| Formula | Space group | Case | measured | Method | Remark | Highest phonon wavenumber at q = 0 (without LO–TO splitting) [cm^-1] |
|---|---|---|---|---|---|---|
| Ca1 Co2 O6 | P-31m | in the CaIr2O6 lattice | - | MACE-MPA-0 (machine-learned potential) | without LO-TO splitting | 450 |
| CuCd | Pnma | - | - | GGA-PBEsol | without LO-TO splitting | 191 |
| Ga2NSb | Pmc21 | at 8 GPa | - | r²SCAN | without LO-TO splitting | 619 |
| zinc-blende SiGe | - | uniaxial [001] strain of +2.4% | Si0.5Ge0.5 (diamond-type random alloy, Fd-3m): highest zone-centre phonon 490 cm⁻¹ (film, 300 K, Raman scattering) | HSE | without LO-TO splitting | 419 |
| Al1 Ni2 | I4/mmm | - | - | GGA-PBEsol | without LO-TO splitting | 331 |
| O1 Ti6 | P-31m | - | - | GGA-PBEsol | without LO-TO splitting | 517 |
| Cu2 Ge1 S3 | Cmc21 | - | - | r²SCAN | without LO-TO splitting | 404 |
| Ba1 Na2 Si1 Te4 | I-42m | in the Na2BaSiSe4 lattice | - | r²SCAN | without LO-TO splitting | 396 |
| Ge1 Ni3 | I4/mmm | - | - | GGA-PBEsol | without LO-TO splitting | 290 |
| Mg2 Pb1 S2 Se1 | Cmc21 | - | - | HSE | without LO-TO splitting | 358 |
| C1 Hf2 Si1 | P63/mmc | in the Hf2SiN lattice | - | r²SCAN | without LO-TO splitting | 613 |
| Ba3 O9 Sn1 Zr2 | P-3m1 | - | - | GGA-PBEsol | without LO-TO splitting | 781 |
| Ge5 Pb1 | P3m1 | - | - | GGA-PBEsol | without LO-TO splitting | 259 |
| Cl4 F2 Rb2 Sn1 | C2/m | - | - | AM05 | without LO-TO splitting | 509 |
| Ge1 Ni1 | P4/nmm | - | - | LDA | without LO-TO splitting | 290 |
| Ba2 Br2 C1 N2 | C2/m | (001) plane strained biaxially by -0.5% | - | GGA-PBEsol | without LO-TO splitting | 1988 |
| CsCl-type RuSi | Pm-3m | +3.38% shear strain between [110] and [001] | - | HISS | without LO-TO splitting | 281 |
| Ir1 K1 S2 | P-3m1 | in the KIrSe2 lattice | - | GGA-PBEsol | without LO-TO splitting | 302 |
| Rh5 W3 | Amm2 | P = 6 GPa | - | PET-OMat-S (machine-learned potential) | without LO-TO splitting | 257 |
| As3 Ga2 In2 P1 | R3m | (10-10) plane strained biaxially by +3% | - | PET-OMAD-S (machine-learned potential) | without LO-TO splitting | 300 |
| Hg1 I3 Li1 | C2/m | - | - | HSE06+D3(BJ) | without LO-TO splitting | 265 |
| Cd1 Pb1 Se4 Sn2 | C2/m | - | - | r²SCAN | without LO-TO splitting | 153 |
| Fe5 Ni1 | P4/mmm | uniaxial [001] strain of -3% | - | PET-OMat-S (machine-learned potential) | not the ground state; without LO-TO splitting | 284 |
| HfIrCu | Cmcm | - | - | HSE | without LO-TO splitting | 232 |
| Al1 Cu1 Hg2 S3 Te1 | P1 | - | - | r²SCAN | without LO-TO splitting | 422 |
| Ba1 Ca1 Cd1 Se3 | Cmcm | - | - | GGA-PBEsol | without LO-TO splitting | 222 |
| Pt3Cd | Pm-3m | - | - | vdW-DF2 | without LO-TO splitting | 158 |
| As1 Ga1 Se1 Si1 | P3m1 | - | - | SevenNet-l3i5+D3(BJ) (machine-learned potential) | without LO-TO splitting | 381 |
| alpha-Ga2O3 | R-3c | +1% biaxial strain in the (10-10) plane | Ga2O3 (corundum, R-3c): highest zone-centre phonon 686.7 cm⁻¹ (film, Raman scattering) | GGA-PBEsol | without LO-TO splitting | 659 |
| PtPd2Cu | P4/mmm | - | - | EAM (force field) | without LO-TO splitting | 224 |
| Cl3 In1 | R-3 | P = 3 GPa | - | rVV10 | without LO-TO splitting | 289 |
| corundum-type V2O3 | R-3c | +2.4% uniaxial strain along [0001], other dimensions held | - | GGA-PBEsol | doubtful; without LO-TO splitting | 598 |